- Cr3GeP in P-421m: LDA (remark: doubtful: it includes the strain energy of another functional's geometry) formation energy 0.1 eV/atom
- AlGa3O6 in R3, #146, +3% biaxial strain in the (0001) plane, other dimensions held: GGA-PBE hole mass (harmonic mean over directions) 1.732 m_e, energy relative to the unstrained cell 26.26 meV/atom, mean in-plane stress, positive in tension 13.87 GPa
- CrHfSb2 in P-3m1, #164, on the lattice of TiCrSb2: PW91 magnetic moment 0.7 μB/atom
- SnZnO2 in P4mm, #99: LDA (remark: doubtful) electron effective mass 0.34 m_e
- Zr2PbBaO6 in I-42m, #121: GGA-PBE hole mass (harmonic mean over directions) 1.175 m_e
- InMgP2C2 in Pmm2, #25: GGA-PBEsol (remark: doubtful) density of states within about 0.2 eV of the Fermi level 0.292 states/eV per atom
- ZnCdO2 in P4/mmm, #123: rev-vdW-DF2 volume 12 Å³/atom
- ScLuSi2O7 in C2, #5, at 8 GPa: GGA-PBEsol (remark: doubtful) electron effective mass 0.65 m_e
- PdNiSi2 in Pmc21: GGA-PBE formation energy -0.5 eV/atom
- Si5C in I-4m2, #119, -2% uniaxial strain along [001]: GFN1-xTB (tight binding) volume 18 Å³/atom
- PdCuSn2 in Pnnm, on the lattice of AuCuSn2: GGA-PBEsol mean distance to the nearest neighbour 2.689 Å, mean distance from the Pd site to its 8 nearest neighbours 2.745 Å
- FeMgO3 in R-3, #148, -1% uniaxial strain along [0001]: PET-OMat-S (machine-learned potential) energy relative to the unstrained cell 0.546 meV/atom, uniaxial stress, positive in tension -1.713 GPa
- NbC in P-6m2, #187: GGA-PBEsol volume 11 Å³/atom [experimental value: NbC (Fm-3m): volume = 11.16 Å³/atom (diffraction)]
- TaSi2 in Fm-3m: GGA-PBEsol density of states at the Fermi level 0.814 states/eV per atom, mean Fermi velocity 5.460 10⁵ m/s, energy relative to the Fddd structure 940.0 meV/atom
- CdGe2HfO5 in P3m1, #156: rev-vdW-DF2 density 6.420 g/cm³, mean distance to the nearest neighbour 2.101 Å, lattice constant a 3.299 Å, lattice constant c 14.16 Å, mean distance from the Cd site to its 3 nearest neighbours 2.086 Å
- Mo5Nb3N8 in Cm, #8, -0.8% uniaxial strain along [100]: PET-MAD-S 1.6 (machine-learned potential) energy relative to the unstrained cell 0.708 meV/atom, uniaxial stress, positive in tension -2.757 GPa
- VWHfC3 in P-3m1, #164, P-3m1 order with 33% unlike pairs: GGA-PBE density of states within about 0.4 eV of the Fermi level 0.465 states/eV per atom, highest zone-centre vibration of the computed cell 679.0 cm⁻¹, energy relative to the P3m1 order 4.798 meV/atom
- Au8O3S in P-42m, +0.8% biaxial strain in the (001) plane: HSE06@PBE theoretical smallest direct gap 1.486 eV
- Cd4SSeTe2 in Pm, #6: Stillinger-Weber (force field) volume 30 Å³/atom
- Li in Im-3m, #229: GGA-PBEsol bulk modulus 14 GPa [experimental value: bulk modulus = 12 GPa (298 K)]
- RuCoIrSi6 in Imm2: GGA-PBE volume 14 Å³/atom
- Mo2W2Se7Te in Pm, #6, +1.5% biaxial strain in the (100) plane, other dimensions held: HSE06@PBE theoretical band gap 1.3 eV
- Nb3Ta2C2N3 in Amm2, #38: GGA-PBE formation energy -0.8 eV/atom
- Cu2CdO3 in I-4m2, #119: MACE-MPA-0 (machine-learned potential) (remark: doubtful: it relaxed to a cell whose proportions differ from the given one's by over 8%) lowest optical phonon at the zone centre (negative if imaginary) 80.07 cm⁻¹
- Mg2Zn2S3Se in P3m1: PET-OMat-S (machine-learned potential) volume 23 Å³/atom
- PdRuSi4 in R-3m, #166, -0.5% biaxial strain in the (0001) plane: GGA-PBE volume 16 Å³/atom
- Ni6FeMn in P4/mmm, #123, +1.6% uniaxial strain along [001], other dimensions held: GGA-PBE density of states within about 0.2 eV of the Fermi level 0.743 states/eV per atom, spin polarisation near the Fermi level -41.04 %, largest spin moment on one atom 3.403 μB, energy relative to the unstrained cell 2.309 meV/atom, uniaxial stress, positive in tension 4.099 GPa
- Al4ZnAg2Pd in Amm2, #38, +1.6% biaxial strain in the (010) plane: WC volume 16 Å³/atom
- Ni5FeO6 in C2/m, #12: GGA-PBE (remark: not the ground state) largest spin moment on one atom 3.591 μB
- α-NaOH in Cmcm, -3% uniaxial strain along [010]: GGA-PBE lattice constant a 3.445 Å, lattice constant c 3.427 Å, density 2.023 g/cm³, mean distance to the nearest neighbour 1.420 Å, shortest distance from Na to its first shell of neighbours 2.314 Å, longest distance from Na to its first shell of neighbours 2.451 Å [experimental value: NaOH (alpha, orthorhombic, Cmcm): a = 3.404 Å (300 K, Cmcm setting, synchrotron powder X-ray diffraction, on the paper's own axes); unstrained NaOH (Cmcm): density = 2.03 g/cm³]
- Mo3WSe8 in Imm2, #44, -0.8% biaxial strain in the (010) plane: GFN1-xTB (tight binding) (remark: doubtful) electron effective mass 0.80 m_e
- InNi2Zr2 in P4/mbm, #127: WC (remark: doubtful: it includes the strain energy of another functional's geometry) formation energy -0.6 eV/atom